According to PBEsol, the Fe-Ni-Al compound FeNi3Al4 (space group P4/mmm) (+1.2% biaxial strain in the (100) plane) has a volume of 12 Å³ per atom. According to PBEsol, Ba4HfGe3O12 (space group P4/mmm) has a lowest optical phonon at the zone centre (negative if imaginary) of 104.4 cm⁻¹, a mean electronic relative permittivity of 5.118 and a long-wavelength refractive index (mean over directions) of 2.262. At the r2SCAN level, the Ca-Mg-Ag-Y compound CaMgAgY (space group F-43m) (+2.4% uniaxial strain along [110]) shows a computed band gap of 0.0 eV. At the HSE06 level, the indium nickel fluoride InNiF6 (space group R-3) (-1.5% uniaxial strain along [0001]) (remark: doubtful: the run may have ended in a false, metastable or unconverged electronic or spin state) shows a net moment of 0.1 μB per atom. At the r2SCAN level, Hf3CO2 (space group Immm) (+2% biaxial strain in the (001) plane) shows a density of states within about 0.2 eV of the Fermi level of 0.312 states/eV per atom, an energy relative to the unstrained cell of 10.14 meV/atom and a mean in-plane stress, positive in tension of 6.276 GPa. At the PBEsol level, L12 NbZn3 shows a density of states within about 0.2 eV of the Fermi level of 0.339 states/eV per atom, a mean Fermi velocity of 5.550 10⁵ m/s, a shear modulus (Hill average) of 82.77 GPa, a Young's modulus (Hill average) of 208.3 GPa, an elastic constant C11 of 223.6 GPa and an elastic constant C12 of 103.4 GPa. At the r2SCAN level, Ti2RuSi2 (space group Immm) (+1.6% biaxial strain in the (001) plane) shows a lattice constant a of 3.835 Å, a lattice constant b of 5.170 Å, a lattice constant c of 7.563 Å, a density of 5.603 g/cm³, a mean distance to the nearest neighbour of 2.478 Å and a shortest distance from Ru to its first shell of neighbours of 2.378 Å. According to r2SCAN, TiCo4Pt (space group F-43m) (remark: doubtful) has a density of states within about 0.2 eV of the Fermi level of 1.102 states/eV per atom, a spin polarisation near the Fermi level of -56.32 % and a largest spin moment on one atom of 1.887 μB. According to r2SCAN, ZrInSn2 (space group P4/mmm) has a density of states within about 0.2 eV of the Fermi level of 0.675 states/eV per atom, a mean Fermi velocity of 5.966 10⁵ m/s, a Drude plasma energy (mean over directions) of 6.475 eV, a Drude plasma energy (in the basal plane) of 6.384 eV, a Drude plasma energy (along c) of 6.654 eV and a resistivity times mean free path, ρλ (mean over directions) of 9.520 10⁻¹⁶ Ω m². At the RPA@r2SCAN level, the cadmium silver titanium sulfide CdAg2TiS4 (space group I-4) shows an energy of formation of -0.8 eV per atom. At the r2SCAN level, Rh2O3(II)-type indium oxide (+1.5% biaxial strain in the (001) plane) shows a lowest optical phonon at the zone centre (negative if imaginary) of 97.62 cm⁻¹, a mean electronic relative permittivity of 4.772 and a long-wavelength refractive index (mean over directions) of 2.184. When unstrained In2O3 (Ia-3) is measured, the electronic permittivity is 3.95 and the refractive index is 1.95 (at 1250 nm). According to r2SCAN, hafnium digermanide (space group Cmcm) has an energy of formation of -0.5 eV per atom. According to r2SCAN, Cu5ZnSe (space group P4/mmm) has a volume of 14 Å³ per atom. According to r2SCAN, rhombohedral tin telluride has a volume of 33 Å³ per atom. In the lab, SnTe (Fm-3m) shows a volume of 31.11 Å³/atom (diffraction). At the mBJ level, cubic boron nitride (+3% shear strain between [110] and [001]) shows a computed smallest direct gap of 9.731 eV. Measurements on BN (hexagonal (h-BN), P63/mmc) find a smallest direct gap of 6.45 eV (film, doped, 300 K, photocurrent excitation spectroscopy). According to WC, CdZn3Se2Te2 (space group Pm) (remark: doubtful: it includes the strain energy of another functional's geometry) has an energy of formation of -0.5 eV per atom.